Simulation summary

According to r2SCAN+rVV10, a (10-14)-oriented surface of ordered Hg₀.₇₅Cd₀.₂₅O (R-3m) has a surface energy σ of 0.49 J/m^2.
At the HSE level, MnMg₃O₄ (R-3m) shows a calculated energy gap of 4.25 eV.
At the r²SCAN level, a (1 0 0)-oriented surface of Ti₃AlYCa₃O₁₂ (P1) shows a surface energy σ of 1.36 J/m^2.
When InAgS2 (chalcopyrite, I-42d) is measured, the density is 4.97 g/cm³. According to r²SCAN, InAgS₂ (I4₁/amd) has a mass per unit volume of 5.92 g/cm3, a signed distance to the hull of all other phases (positive above) of 82 meV per atom, an atomisation energy per atom of 3.29 eV per atom and a N(EF) of 0.17 per eV per atom.
According to r²SCAN, Nb₅CrO₆ (P4/mmm) has a mass per unit volume of 6.97 g/cm3, an atomisation energy per atom of 6.53 eV per atom and a N(EF) of 0.339 per eV per atom.
According to r²SCAN, a (0 0 1)-oriented surface of ordered K₀.₇₅Li₀.₂₅Ge (Pnma) has a surface energy σ of 0.26 J/m^2.
At the r²SCAN level, Tb2Mn2O5 (Cm) (remark: 4f moments left out) shows a magnetic moment per atom of 0.00 Bohr magnetons per atom.
At the r²SCAN level, PdSi6 (Cm) shows a mass per unit volume of 3.45 g/cm3, a signed distance to the hull of all other phases (positive above) of 64 meV per atom, an atomisation energy per atom of 4.67 eV per atom and a N(EF) of 0.12 per eV per atom.
According to r2SCAN+D4, VFe₃SeS₃ (Cc) has a ΔEf of -0.65 eV per atom.
At the r²SCAN level, RuZrO₄ (I4₁md) shows a mass per unit volume of 6.03 g/cm3, a signed distance to the hull of all other phases (positive above) of 123 meV per atom and an atomisation energy per atom of 6.24 eV per atom.
According to the RPA on the volume (on r2SCAN's orbitals), KLi₂O₃H₃ (P2₁/m) has a volume in the random-phase approximation of 9.50 Å³/atom.
According to r²SCAN, TiZr₂InN₅ (Pmn2₁) has a cell volume per atom of 12.7 Å³/atom.
According to r2SCAN+rVV10, MgBaAsF (R-3m) has a mass per unit volume of 4.42 g/cm3, a signed distance to the hull of all other phases (positive above) of 55 meV per atom and an atomisation energy per atom of 4.29 eV per atom.
At the r2SCAN+rVV10 level, Ni₃Ti₂As₄ (P2₁/m) shows a magnetic moment per atom of 0.00 Bohr magnetons per atom.
At the r2SCAN+rVV10 level, RuNbS₄ (P-1) shows a ΔEf of -0.91 eV per atom.
At the the RPA on a reaction (on r2SCAN's orbitals) level, Cd₂SeI₂ (Cmc2₁) shows a ΔE (RPA) for loss of iodine as the elemental solid of 1.04 eV per I atom.
According to r²SCAN, WIrAl3Si (Amm2) has a cell volume per atom of 14.0 Å³/atom.
At the r2SCAN+rVV10 level, TiMnTe₂ (P4/mmm) (remark: the magnetic order is undecided) shows a magnetic moment per atom of 0.00 Bohr magnetons per atom.
In the lab, ScFeO3 (R3c) shows an ordered moment of 3.71 μB (for Fe, 5 K, neutron powder diffraction). According to r2SCAN+U, ScFeO₃ (P6₃/mmc) has a maximum magnetic moment on an individual atom of 3.81 Bohr magnetons, a spontaneous magnetization of 0.00 T and a ferromagnetic stabilization energy relative to the lowest competing magnetic order of -217 meV per magnetic atom.
At the r²SCAN level, a (1 1 0)-oriented surface of Ti₃Ca₄Sr₄Ge₅O₂₄ (I4₁/a) shows a surface energy σ of 1.31 J/m^2.
At the r²SCAN level, Tm3B49C7 (P1) shows a ΔEf of -0.27 eV per atom.
According to r2SCAN+U, InMnYO₅ (P2₁/c) (remark: the magnetic order is undecided) has a maximum magnetic moment on an individual atom of 2.61 Bohr magnetons, a spontaneous magnetization of 0.37 T and a ferromagnetic stabilization energy relative to the lowest competing magnetic order of 0.0 meV per magnetic atom.
At the r2SCAN+rVV10 level, NbSn₂Te₆ (P2/m) shows a ΔEf of -0.28 eV per atom.
At the r²SCAN level, a (10-10)-oriented surface of CuNi₂ (P-3m1) shows a work function φ of 4.63 eV.